TiWPtAl3 (No. 38) | HSE06 | atomic volume: 15.0 Å^3/atom
Sr2AlAsO6 (No. 225), uniaxial strain ∥ [111]: +2% | r²SCAN+D3(BJ)-ATM | atomic volume: 10.8 Å^3/atom
V2Co3 (No. 139) | r2SCAN | atomic volume: 11.4 Å^3/atom
cubic AlSb | MS-PBEl | atomic volume: 30.1 Å^3/atom; vs measured: volume = 28.86 Å³/atom (diffraction)
Pt3SSe5 (R3) | optB88-vdW | atomic volume: 21.4 Å^3/atom
AgRhTe2 (No. 166) | PBEsol | atomic volume: 26.6 Å^3/atom
zinc-blende GaAs (F-43m), +3.6% uniaxial strain along [111] | N12-SX | atomic volume: 23.3 Å^3/atom; vs measured: unstrained GaAs (F-43m): volume = 22.59 Å³/atom (diffraction)
RuTi (No. 166) | AM05 | atomic volume: 14.2 Å^3/atom; vs measured: RuTi (Pm-3m): volume = 14.42 Å³/atom (diffraction)